NbCu [Pmmn]; PBEsol; density of states within about 0.2 eV of the Fermi level 0.616 states/eV per atom; mean Fermi velocity 3.647 10⁵ m/s; shear modulus (Hill average) 50.38 GPa; Young's modulus (Hill average) 137.9 GPa; Drude plasma energy (mean over directions) 4.355 eV; resistivity times mean free path, ρλ (mean over directions) 11.76 10⁻¹⁶ Ω m²
ordered Ga₀.₆Al₀.₄P₀.₄Sb₀.₆ [#160]; HISS; calculated smallest direct gap 1.163 eV
ordered Ba₀.₅Sr₀.₅PbO₂ [#65]; MACE-MPA-0 (machine-learned potential); shear modulus (Hill average) 37.23 GPa; Young's modulus (Hill average) 96.77 GPa; highest zone-centre vibration of the computed cell 374.7 cm⁻¹; Poisson's ratio (Hill average) 0.300; longitudinal speed of sound in a polycrystal 4.110 km/s; transverse speed of sound in a polycrystal 2.199 km/s
NbAl₃ (niobium trialuminide) [#123]; OFR2; density of states within about 0.2 eV of the Fermi level 0.430 states/eV per atom; mean Fermi velocity 5.865 10⁵ m/s
zinc-blende ZnS [F-43m], +6.75% shear strain between [110] and [001]; LDA; calculated band gap 1.81 eV; vs measured: unstrained ZnS (sphalerite, F-43m): band gap 3.6 eV (at Γ)
AgTaO₃ (silver tantalate) [#12], -1.6% (010) biaxial strain; PBEsol; static permittivity 14.5; vs measured: unstrained AgTaO3 (R3c): static permittivity 150 (powder, dielectric measurement at 1 MHz)
Cu₂SnSSe₂ [#36]; r2SCAN0; calculated smallest direct gap 1.344 eV
spinel magnesium indium selenide; MACE-MPA-0 (machine-learned potential) (remark: without LO-TO splitting); top optical phonon 221 cm-1